Simulation summary

crystal, symmetry, system, method, remark, result, experiment
LiCuIn₂Se₄, I4̄, (001)-plane biaxial strain: -3.6%, DFT (LDA), -, computed lowest direct band-gap energy E_dir 0.394 eV, "unstrained LiCuIn2Se4 (alloy, I-42d): band gap = 1.5 eV"
fluorite-type LuH2, Fm-3m, -, PET-OMat-S (machine-learned potential), -, cell volume per atom 10.5 Å³ per atom, volume = 10.62 Å³/atom (diffraction)
AgLaF₄, P6̄m2, -, DFT-PBEsol, -, formation energy from the elements -2.93 eV atom⁻¹, -
ScTaPd₂Ga₂, Pmc2₁, -, MACE-MPA-0 (machine-learned potential), -, lowest zone-center optical phonon frequency (negative if imaginary) 66.77 cm^-1, -
rhombohedral Al4C3, R-3m, +4.5% biaxial strain in the (0001) plane, DFT-PBE, -, average electron effective mass 0.30 mₑ, -
Cd₃Sb₂, Pn3̄m, -, DFT-PBEsol, -, cell volume per atom 30.1 Å³ per atom, -
ordered K₃Ta₀.₅Nb₀.₅O₈, C2, -, SevenNet-l3i5 (machine-learned potential), -, lowest zone-center optical phonon frequency (negative if imaginary) 41.75 cm^-1, -
Fe₃PtPdNi, Amm2, -0.8% uniaxial deformation along [100], DFT-PBE, -, net spin moment 1.65 μ_B/atom, -
half-Heusler MnPtSn, -, -, DFT-PBE, -, D(E) averaged from about 0.2 eV below to about 0.2 eV above EF 0.653 states/eV per atom; mean Fermi speed 5.177 10⁵ m/s; spin polarization near the Fermi level -25.55 %; maximum site-projected spin moment 3.791 Bohr magnetons; direction-averaged Drude plasma frequency 5.560 eV; direction-averaged ρλ 10.76 10⁻¹⁶ Ω m², "ordered moment = 3.52 μB (cubic half-Heusler, for Mn, 2 K, powder neutron diffraction)"
HfSiC2, P3m1, P3m1 order with 38% unlike pairs, DFT-PBE, doubtful: it includes the strain energy of another functional's geometry, formation energy from the elements -0.05 eV atom⁻¹, -
TiSSe, P3m1, -, PBE+D3(BJ), -, "crystallographic density Dx 4.544 g/cm^3; ⟨dNN⟩ 2.450 Å; unit cell dimension a 3.417 Å; unit-cell parameter c 5.744 Å; ⟨dNN⟩ (Ti site, 6-fold coordination) 2.476 Å", -
IrNiSi, F-43m, on the lattice of CoNiSi, DFT-PBEsol, -, D(E) averaged from about 0.2 eV below to about 0.2 eV above EF 0.629 states/eV per atom; mean Fermi speed 4.279 10⁵ m/s; elastic constant C11 387.3 GPa; elastic constant C12 348.8 GPa; elastic constant C44 -36.61 GPa; maximum site-projected spin moment 0.000 Bohr magnetons, -